Simulation summary

Task: estimate the rVV10 result for β-InSe (under uniaxial strain of +1% in the [1-100] direction) (remark: without LO-TO splitting).
Answer: highest zone-center phonon 210 cm-1
In experiments on unstrained InSe (P63/mmc), the highest zone-centre phonon is 227 cm⁻¹ (micro-Raman at room temperature).

Q: What does r²SCAN give for CoHf4Pt (space group #123)?
A: The magnetic moment is 0.14 μB/atom.

Q: What does PBEsol give for CaCl4Tl2 (space group #12)?
A: The formation energy is -1.62 eV/atom.

Task: estimate the r2SCAN-L result for 4H-Ag (+2% (0001) biaxial strain) (remark: doubtful).
Answer: energy relative to the unstrained cell 6.819 meV/atom

Task: estimate the PBEsol result for Al7Bi2P3Sb2 (space group #160).
Answer: computed band gap 0.00 eV

Task: estimate the r²SCAN result for wurtzite TeZn.
Answer: lattice constant a 4.312 Å, lattice constant c 7.101 Å, density 5.605 g/cm³, mean distance to the nearest neighbour 2.647 Å and mean distance from Te to its 4 nearest neighbours 2.648 Å
As measured, it has a = 4.31, c = 7.09 Å (wurtzite, 298 K). As measured, TeZn (cubic, F-43m) has a density of 5.636 g/cm³ (single crystal, 298 K).

Q: What does PBEsol give for Ga4S5Se3 (space group #1) (+1.2% (001) biaxial strain)?
A: The lowest optical phonon at the zone centre (negative if imaginary) is 50.32 cm⁻¹.

Task: estimate the PET-MAD-S 1.6+D3(BJ) (machine-learned potential) result for InClBr2 (space group P1).
Answer: lowest optical phonon at the zone centre (negative if imaginary) 59.45 cm⁻¹

Q: What does optB88-vdW give for Br6CaPb2 (space group #166)?
A: The volume is 34.8 Å³/atom.

Task: estimate the rVV10 result for Ta3Se2 (space group I4/mmm) (remark: doubtful).
Answer: volume 20.3 Å³/atom

Q: What does r²SCAN give for AsO4Ta (space group #88)?
A: The volume is 11.2 Å³/atom.

Task: estimate the LDA result for CoMgSb (space group F-43m).
Answer: computed band gap 0.00 eV

Task: estimate the LDA result for GaInSb2 (space group #156).
Answer: volume 31.1 Å³/atom

Q: What does PET-OMAD-S (machine-learned potential) give for Cu2Ni (space group #139)?
A: The lowest optical phonon at the zone centre (negative if imaginary) is 156.9 cm⁻¹.

Q: What does HSE06 give for F6FeInSr (space group #156)?
A: The magnetic moment is 0.56 μB/atom.

Q: What does PET-OMAD-S (machine-learned potential) give for In2NNi6 (space group #225)?
A: The bulk modulus is 162 GPa.

Task: estimate the r²SCAN result for Al3PSb2 (space group I-4m2) (at 6 GPa).
Answer: lattice constant a 4.097 Å, lattice constant c 17.33 Å, density 4.057 g/cm³, mean distance to the nearest neighbour 2.478 Å, shortest distance from P to its first shell of neighbours 2.383 Å and longest distance from P to its first shell of neighbours 2.383 Å

Q: What does GFN1-xTB (tight binding) give for B4InN3P2 (space group #8)?
A: The density of states within about 0.2 eV of the Fermi level is 0.071 states/eV per atom.

Q: What does PET-OMat-S (machine-learned potential) give for AsGa2In4Sb5 (space group #156)?
A: The shear modulus (Hill average) is 20.13 GPa, the Young's modulus (Hill average) is 51.67 GPa, the elastic constant C11 is 70.80 GPa, the elastic constant C12 is 28.01 GPa, the elastic constant C13 is 20.31 GPa and the elastic constant C33 is 79.02 GPa.

Q: What does PBEsol give for InGaScP3 (space group P63mc) (remark: doubtful)?
A: The mean electronic relative permittivity is 10.49 and the long-wavelength refractive index (mean over directions) is 3.240.

Q: What does HSE06 give for AlN5Sc2Y2 (space group #160) (under uniaxial strain of -1% in the [1-100] direction)?
A: The lattice constant a is 3.219 Å, the lattice constant c is 39.48 Å, the density is 5.095 g/cm³, the mean distance to the nearest neighbour is 2.246 Å, the shortest distance from Sc to its first shell of neighbours is 2.242 Å and the longest distance from Sc to its first shell of neighbours is 2.279 Å.

Q: What does MS2 give for Rb2CaMgF6 (space group Fm-3m) (remark: doubtful)?
A: The hole mass (harmonic mean over directions) is 3.015 m_e.

Q: What does r2SCAN+SOC give for Ru2TaW3 (space group #35)?
A: The formation energy is 0.11 eV/atom.

Task: estimate the EAM (force field) result for MgPd6W (space group #123) (remark: without LO-TO splitting).
Answer: highest zone-center phonon 316 cm-1

Q: What does mBEEF give for Ba2BeN2 (space group #139)?
A: The computed smallest direct gap is 1.357 eV.

Task: estimate the r²SCAN result for NiRuW2 (space group #25) (under uniaxial strain of +1% in the [001] direction).
Answer: lowest optical phonon at the zone centre (negative if imaginary) 74.46 cm⁻¹

Q: What does PET-OMAD-S (machine-learned potential) give for AuInSe2 (space group #1)?
A: The volume is 25.6 Å³/atom.

Q: What does PET-OMat-S (machine-learned potential) give for CoFK2O2 (space group #164) (remark: without LO-TO splitting)?
A: The highest zone-center phonon is 500 cm-1.

Q: What does r2SCAN+rVV10 give for Pt2TeY2 (space group #187)?
A: The volume is 25.4 Å³/atom.

Task: estimate the optB88-vdW result for Cu4Rh (space group #139) (remark: doubtful: it includes the strain energy of another functional's geometry).
Answer: formation energy 0.06 eV/atom

Q: What does PBEsol+D3(BJ) give for B2NP (space group Pmn21) (at 3 GPa)?
A: The volume is 8.4 Å³/atom.

Task: estimate the HSE06 result for Hf3MoN6W2 (space group #155).
Answer: density of states within about 0.4 eV of the Fermi level 0.315 states/eV per atom and highest zone-centre vibration of the computed cell 635.2 cm⁻¹